DFT results

ordered Mg0.5Zn0.5Se0.75Te0.25 [No. 8] | PET-MAD-S 1.6 (machine-learned potential) | GH: 20.82 GPa | VRH Young's modulus: 54.82 GPa | Hill-averaged Poisson ratio: 0.317 | longitudinal sound velocity vl (polycrystalline): 4.229 km s⁻¹ | transverse sound velocity vt of the polycrystalline aggregate: 2.191 km s⁻¹ | elastic Debye temperature θD: 246.4 K
wurtzite CdTe, hexagonal wurtzite as starting point | MACE-MPA-0 (machine-learned potential) | GH: 11.72 GPa | VRH Young's modulus: 31.44 GPa | second-order elastic constant C11: 49.78 GPa | second-order elastic constant C12: 28.60 GPa | second-order elastic constant C13: 20.29 GPa | second-order elastic constant C33: 60.00 GPa; vs experiment: CdTe (F-43m): shear modulus = 13.9 GPa (polycrystal); CdTe (zincblende, F-43m): Young's modulus = 37 GPa
HfTi3N4 [Pm-3m] | GFN1-xTB (tight binding) | GH: 112.0 GPa | VRH Young's modulus: 287.5 GPa | second-order elastic constant C11: 395.4 GPa | second-order elastic constant C12: 134.4 GPa | second-order elastic constant C44: 101.1 GPa
GaSc2N3 [No. 139], lattice fixed to that of Sc2AlN3 | PET-MAD-S 1.6 (machine-learned potential) | GH: 163.1 GPa | VRH Young's modulus: 396.9 GPa | second-order elastic constant C11: 452.8 GPa | second-order elastic constant C12: 79.83 GPa | second-order elastic constant C13: 150.1 GPa | second-order elastic constant C33: 440.2 GPa
zinc-blende GaN | PBEsol+D3 | GH: 100.2 GPa | VRH Young's modulus: 253.7 GPa | second-order elastic constant C11: 259.5 GPa | second-order elastic constant C12: 140.6 GPa | second-order elastic constant C44: 142.3 GPa; vs experiment: C11 = 285 GPa (4.7 K, picosecond acoustics); GaN (F-43m): Young's modulus = 293 GPa (film, Berkovich nanoindentation), C12 = 149 GPa (film, 515 nm, 295 K, surface Brillouin scattering), C44 = 157.7 GPa (film, 515 nm, 295 K, surface Brillouin scattering); GaN (P63mc): shear modulus = 123 GPa (isotropic average of measured elastic constants)
zinc-blende GaAs [F-43m] | PET-OMat-S (machine-learned potential) | GH: 38.16 GPa | VRH Young's modulus: 94.18 GPa | second-order elastic constant C11: 95.06 GPa | second-order elastic constant C12: 41.03 GPa | second-order elastic constant C44: 48.09 GPa | Hill-averaged Poisson ratio: 0.234; vs experiment: shear modulus = 46.6 GPa, Young's modulus = 123 GPa, C11 = 118.8 GPa (single crystal, 293 K, ultrasonic), C12 = 56.6 GPa (zincblende), C44 = 59.107 GPa (single crystal, 298 K), Poisson's ratio = 0.24
CoPtAl5 [Cm] | EAM (force field) | GH: 44.11 GPa | VRH Young's modulus: 116.3 GPa | Hill-averaged Poisson ratio: 0.319 | longitudinal sound velocity vl (polycrystalline): 5.212 km s⁻¹ | transverse sound velocity vt of the polycrystalline aggregate: 2.688 km s⁻¹ | elastic Debye temperature θD: 362.4 K
wurtzite AlP [No. 186] | MACE-MPA-0 (machine-learned potential) | GH: 43.05 GPa | VRH Young's modulus: 111.7 GPa | second-order elastic constant C11: 152.6 GPa | second-order elastic constant C12: 69.26 GPa | second-order elastic constant C13: 50.72 GPa | second-order elastic constant C33: 180.5 GPa
K4CuCrS4 [I222] | PET-OMat-S (machine-learned potential) | GH: 10.56 GPa | VRH Young's modulus: 27.83 GPa
WTiO5 [No. 31] | MACE-MPA-0 (machine-learned potential) | GH: 59.47 GPa | VRH Young's modulus: 157.1 GPa | Hill-averaged Poisson ratio: 0.321 | longitudinal sound velocity vl (polycrystalline): 6.469 km s⁻¹ | transverse sound velocity vt of the polycrystalline aggregate: 3.321 km s⁻¹ | elastic Debye temperature θD: 462.6 K
BiTh2N2 [No. 139] | PET-OMat-S (machine-learned potential) | GH: 36.28 GPa | VRH Young's modulus: 92.14 GPa | second-order elastic constant C11: 130.5 GPa | second-order elastic constant C12: 63.85 GPa | second-order elastic constant C13: 40.03 GPa | second-order elastic constant C33: 80.13 GPa
PbSi7C8 [No. 156] | PET-MAD-S 1.6 (machine-learned potential) | GH: 144.9 GPa | VRH Young's modulus: 346.0 GPa | second-order elastic constant C11: 403.8 GPa | second-order elastic constant C12: 99.42 GPa | second-order elastic constant C13: 59.38 GPa | second-order elastic constant C33: 450.4 GPa
Sr2CaGa3Si3H3 [R3] | PET-OMat-S+D3(BJ) (machine-learned potential) | GH: 47.14 GPa | VRH Young's modulus: 110.8 GPa | second-order elastic constant C11: 151.3 GPa | second-order elastic constant C12: 36.55 GPa | second-order elastic constant C13: 25.08 GPa | second-order elastic constant C33: 71.77 GPa
SnGe3Se4 [Pm] | SevenNet-l3i5 (machine-learned potential) | GH: 13.50 GPa | VRH Young's modulus: 35.51 GPa | Hill-averaged Poisson ratio: 0.315 | longitudinal sound velocity vl (polycrystalline): 3.064 km s⁻¹ | transverse sound velocity vt of the polycrystalline aggregate: 1.592 km s⁻¹ | elastic Debye temperature θD: 180.4 K
Al3Mo5 [No. 140] | PET-OMat-S (machine-learned potential) | GH: 92.42 GPa | VRH Young's modulus: 237.7 GPa | second-order elastic constant C11: 336.9 GPa | second-order elastic constant C12: 112.9 GPa | second-order elastic constant C13: 97.07 GPa | second-order elastic constant C33: 378.5 GPa
Zn2InAl3 [Fmm2] | MACE-MPA-0 (machine-learned potential) | GH: 11.12 GPa | VRH Young's modulus: 31.36 GPa
K2PdC2 [P-3m1] | r2SCAN+D3(BJ)-ATM | GH: 16.58 GPa | VRH Young's modulus: 43.59 GPa | second-order elastic constant C11: 41.43 GPa | second-order elastic constant C12: 20.29 GPa | second-order elastic constant C13: 11.84 GPa
Ge2SSe [P4/mmm] | rev-vdW-DF2 | GH: 48.01 GPa | VRH Young's modulus: 114.7 GPa | relative total energy (Amm2 phase taken as zero): -3.28 meV per atom | Hill-averaged Poisson ratio: 0.195 | longitudinal sound velocity vl (polycrystalline): 5.024 km s⁻¹ | transverse sound velocity vt of the polycrystalline aggregate: 3.093 km s⁻¹
MgI2 [No. 166] | revPBE+D3 | GH: 14.03 GPa | VRH Young's modulus: 35.08 GPa | second-order elastic constant C11: 59.53 GPa | second-order elastic constant C12: 17.08 GPa | second-order elastic constant C13: 8.76 GPa
HfZrIr6B [P4mm] | SevenNet-0 (machine-learned potential) | GH: 64.65 GPa | VRH Young's modulus: 179.4 GPa | second-order elastic constant C11: 419.3 GPa | second-order elastic constant C12: 172.5 GPa | second-order elastic constant C13: 214.1 GPa | second-order elastic constant C33: 355.9 GPa
ordered Ba0.5Sr0.5ZrO3 [No. 121] | rigid-ion Morse (force field) | GH: 97.78 GPa | VRH Young's modulus: 243.2 GPa | second-order elastic constant C11: 252.8 GPa | second-order elastic constant C12: 99.68 GPa | second-order elastic constant C13: 87.90 GPa | second-order elastic constant C33: 387.3 GPa
HfSSe [P3m1] | MACE-MPA-0+D3(BJ) (machine-learned potential) | GH: 25.04 GPa | VRH Young's modulus: 60.96 GPa | second-order elastic constant C11: 132.4 GPa | second-order elastic constant C12: 22.54 GPa | second-order elastic constant C13: 7.54 GPa | second-order elastic constant C33: 39.84 GPa
Al4PAs3 [Pmm2] | GGA-PBE | GH: 41.43 GPa | VRH Young's modulus: 104.1 GPa | Hill-averaged Poisson ratio: 0.256 | theoretical Vickers hardness (Hv, empirical model): 6.257 GPa | longitudinal sound velocity vl (polycrystalline): 6.188 km s⁻¹
PdMnSbBi [No. 156] | PET-OMat-S (machine-learned potential) | GH: 25.01 GPa | VRH Young's modulus: 66.83 GPa | second-order elastic constant C11: 92.66 GPa | second-order elastic constant C12: 48.56 GPa | second-order elastic constant C13: 56.11 GPa | second-order elastic constant C33: 107.5 GPa
GaLaLi2 [No. 225] | MACE-MPA-0 (machine-learned potential) | GH: 27.40 GPa | VRH Young's modulus: 69.98 GPa | second-order elastic constant C11: 88.62 GPa | second-order elastic constant C12: 34.07 GPa | second-order elastic constant C44: 27.49 GPa | Hill-averaged Poisson ratio: 0.277
GaSb [F-43m], on the lattice of InSb | r²SCAN | GH: 23.27 GPa | VRH Young's modulus: 47.42 GPa | second-order elastic constant C11: 41.47 GPa | second-order elastic constant C12: 3.90 GPa | second-order elastic constant C44: 26.85 GPa | Hill-averaged Poisson ratio: 0.019; vs experiment: unstrained GaSb (phase not stated): shear modulus = 34.2 GPa (isotropic average); unstrained GaSb (zincblende, F-43m): Young's modulus = 88 GPa (isotropic polycrystal average), Poisson's ratio = 0.31
PtPd3 [No. 221], lattice fixed to that of Fe3Pt | SevenNet-l3i5 (machine-learned potential) | GH: 110.3 GPa | VRH Young's modulus: 304.7 GPa | second-order elastic constant C11: 493.2 GPa | second-order elastic constant C12: 396.3 GPa | second-order elastic constant C44: 189.3 GPa | Hill-averaged Poisson ratio: 0.382
NiPd3GeSi3 [No. 6] | SevenNet-l3i5 (machine-learned potential) | GH: 32.59 GPa | VRH Young's modulus: 91.33 GPa | Hill-averaged Poisson ratio: 0.401 | longitudinal sound velocity vl (polycrystalline): 5.116 km s⁻¹ | transverse sound velocity vt of the polycrystalline aggregate: 2.080 km s⁻¹ | elastic Debye temperature θD: 286.0 K
Ga3PAs2 [No. 119] | GGA-PBE | GH: 43.95 GPa | VRH Young's modulus: 107.8 GPa | second-order elastic constant C11: 131.6 GPa | second-order elastic constant C12: 20.59 GPa | second-order elastic constant C13: 44.86 GPa
In4GeO8 [No. 12] | SevenNet-l3i5+D3(BJ) (machine-learned potential) | GH: 39.47 GPa | VRH Young's modulus: 99.69 GPa | Hill-averaged Poisson ratio: 0.263 | longitudinal sound velocity vl (polycrystalline): 4.460 km s⁻¹ | transverse sound velocity vt of the polycrystalline aggregate: 2.529 km s⁻¹ | elastic Debye temperature θD: 350.2 K
Pd2PtRuSi4 [No. 6] | PET-OMat-S (machine-learned potential) | GH: 59.43 GPa | VRH Young's modulus: 158.5 GPa | Hill-averaged Poisson ratio: 0.334 | longitudinal sound velocity vl (polycrystalline): 5.228 km s⁻¹ | transverse sound velocity vt of the polycrystalline aggregate: 2.611 km s⁻¹ | elastic Debye temperature θD: 355.2 K
AlAgC2O6 [No. 148] | MACE-MPA-0 (machine-learned potential) | GH: 35.83 GPa | VRH Young's modulus: 94.26 GPa | second-order elastic constant C11: 220.6 GPa | second-order elastic constant C12: 73.29 GPa | second-order elastic constant C13: 54.87 GPa | second-order elastic constant C33: 75.94 GPa